Simulation summary

We ran HSE06 on hexagonal BiInNi3Pd [P-6m2] and found that its density of states within about 0.2 eV of the Fermi level is 0.490 states/eV per atom.
We ran r²SCAN+rVV10 on HfSnPt2S8 [C2/m] and found that its density is 6.254 g/cm³, its mean distance to the nearest neighbour is 2.467 Å, its lattice constant a is 23.19 Å, its lattice constant b is 3.587 Å, its lattice constant c is 6.237 Å and its β of the conventional cell is 105.0 °.
When NaCuGa2Te4 [I-42m] is calculated with HSE06, the calculated band gap is 0.71 eV.
We ran PET-OMat-S (machine-learned potential) on TiCo4Al3 [P4/mmm] and found that its volume is 12.0 Å³/atom.
Measurements on FeGe (P6/mmm) find an ordered moment of 1.7 μB (for Fe, roughly). When hexagonal FeGe [P6/mmm] is calculated with rMS-RPBEl, the density of states within about 0.2 eV of the Fermi level is 0.641 states/eV per atom, the spin polarisation near the Fermi level is -40.11 % and the largest spin moment on one atom is 1.501 μB.
When hexagonal AlB5N5P [P-6m2] is calculated with r²SCAN0, the calculated band gap is 1.67 eV.
We ran SevenNet-l3i5 (machine-learned potential) on Sr2ScNbO6 [P4/mcc] and found that its highest zone-centre vibration of the computed cell is 784.9 cm⁻¹ and its energy relative to the I4/m order is 19.83 meV/atom.
When monoclinic Al2GaP3 [Cc] (under uniaxial strain of -1% in the [100] direction) is calculated with GFN1-xTB (tight binding), the energy relative to the unstrained cell is 0.638 meV/atom and the uniaxial stress, positive in tension is -0.978 GPa.
We ran MACE-MPA-0 (machine-learned potential) on tetragonal Ge4Ni3Y2Zn [P-4m2] (P = 16 GPa) and found that its volume is 14.9 Å³/atom.
We ran PBEsol on hexagonal CdMgSe3Zn [P63mc] and found that its electron effective mass is 0.10 m_e.
We ran PBEsol on Co2Ni3Pt3Al4 [Pm] (at 15 GPa) and found that its density of states within about 0.4 eV of the Fermi level is 0.757 states/eV per atom, its spin polarisation near the Fermi level is -13.82 % and its largest spin moment on one atom is 0.663 μB.
When gamma-molybdenum monocarbide (biaxially strained by -0.75% in the (0001) plane) is calculated with LDA, the density of states within about 0.2 eV of the Fermi level is 0.205 states/eV per atom, the mean Fermi velocity is 5.812 10⁵ m/s, the energy relative to the unstrained cell is 3.224 meV/atom and the mean in-plane stress, positive in tension is -6.560 GPa.
When tetragonal BGa3P4 [I-42m] (P = 12 GPa) is calculated with MVS, the electron effective mass is 0.42 m_e.
When rhombohedral STeV [R-3m] is calculated with HSE06, the magnetic moment is 0.44 μB/atom.
When trigonal Hg5Se4Te [P3m1] is calculated with Stillinger-Weber (force field), the lowest optical phonon at the zone centre (negative if imaginary) is 12.83 cm⁻¹.
When cubic CoGeMn2 [F-43m] is calculated with PBEsol+DMFT (remark: doubtful: the result may owe much to the strain of another method's geometry), the largest lasting moment of a d shell in the paramagnet is 3.325 μB and the largest instantaneous moment of a d shell is 3.528 μB.